DFT results

LAK gives titanium disulfide (TiS₂) in I4/m a theoretical widest gap near the Fermi level of 0.733 eV and a theoretical gap between filled and empty levels of 0.733 eV. In experiments on TiS2 (CdI2 type, P-3m1), the band gap is 0.3 eV (single crystal). HSE06 hybrid DFT gives BeCdSe2 in I-42d a theoretical widest gap near the Fermi level of 2.778 eV and a theoretical gap between filled and empty levels of 2.778 eV. HSE06 hybrid DFT gives a neutral vacant F site (Va_F) (site 3 of 3) in BaCoCuF₆ in C2 (27-site supercell) a theoretical widest gap near the Fermi level of 1.451 eV, a theoretical gap between filled and empty levels of 0.112 eV, a net spin moment of the cell of 11 μB and a largest spin moment on one atom of 2.722 μB. optB88-vdW predicts that Li replacing Sn (Li_Sn) (next to 3 S and 3 Te) in Ge₂SSnTe₂ in Pm (sublattice concentration 1/4) has a theoretical widest gap near the Fermi level of 0.542 eV and a theoretical gap between filled and empty levels of 0.000 eV. HSE06+D3(BJ) gives a neutral Br-on-Cl antisite defect (Br_Cl) in bromine monochloride (BrCl) in Cmcm (32-site supercell) a theoretical widest gap near the Fermi level of 2.967 eV and a theoretical gap between filled and empty levels of 2.967 eV. HSE06 hybrid DFT predicts that Cu replacing Hg (Cu_Hg) (site 3 of 3) in Hg₃SeTe₅Zn₃ in Pm (sublattice concentration 1/6) has a theoretical widest gap near the Fermi level of 0.654 eV and a theoretical gap between filled and empty levels of 0.000 eV. evGW0@r2SCAN predicts that a neutral Ni-on-Mn antisite defect (Ni_Mn) in Ca₃MnNiO₆ in R-3c (44-site supercell) (remark: not the ground state) has a theoretical widest gap near the Fermi level of 3.683 eV and a theoretical gap between filled and empty levels of 3.683 eV. HSE06 hybrid DFT gives S replacing O (S_O) (site 1 of 2) in B₂Mn₃O₆ in Pnnm (sublattice concentration 1/24) (remark: not the ground state) a theoretical widest gap near the Fermi level of 3.299 eV, a theoretical gap between filled and empty levels of 3.299 eV, a net spin moment of the cell of 60 μB and a largest spin moment on one atom of 4.470 μB. r2SCAN50 gives Ag2S in Cmcm a theoretical widest gap near the Fermi level of 4.495 eV and a theoretical gap between filled and empty levels of 4.495 eV. In the lab, Ag2S (monoclinic phase I (distorted anti-PbCl2 type), P21/c) shows a band gap of 0.9 eV (synchrotron IR transmission). HSE06 hybrid DFT predicts that AlAs₄Ga₂In in I-42m has a theoretical widest gap near the Fermi level of 1.350 eV and a theoretical gap between filled and empty levels of 1.350 eV. HSE06 hybrid DFT predicts that a sheet of Hf3Ti2S4Se6 (remark: doubtful) has a theoretical widest gap near the Fermi level of 0.921 eV and a theoretical gap between filled and empty levels of 0.921 eV. HSE06 hybrid DFT predicts that antifluorite lithium oxide has a theoretical widest gap near the Fermi level of 6.661 eV and a theoretical gap between filled and empty levels of 6.661 eV. As measured, it has a band gap of 8.0 eV. N12 gives a neutral Sb-on-As antisite in Al6PAsSb4 in P1 (48-atom cell) a theoretical widest gap near the Fermi level of 0.900 eV and a theoretical gap between filled and empty levels of 0.900 eV. r2SCANh predicts that scandium tantalate (ScTaO₄) in Pmn2₁ has a theoretical widest gap near the Fermi level of 5.581 eV and a theoretical gap between filled and empty levels of 5.581 eV. HISS gives As replacing S (As_S) in SSeSi in C2/m (dopant: As, 25%) a theoretical widest gap near the Fermi level of 2.006 eV, a theoretical gap between filled and empty levels of 2.006 eV, a net spin moment of the cell of 1 μB and a largest spin moment on one atom of 0.407 μB. HSE12 gives P substituting for Mo in MoO3-II in P21/m (6.25% P) (remark: doubtful) a theoretical widest gap near the Fermi level of 2.927 eV. As measured, undoped MoO3 (orthorhombic alpha-MoO3, Pnma) has a band gap of 3.2 eV.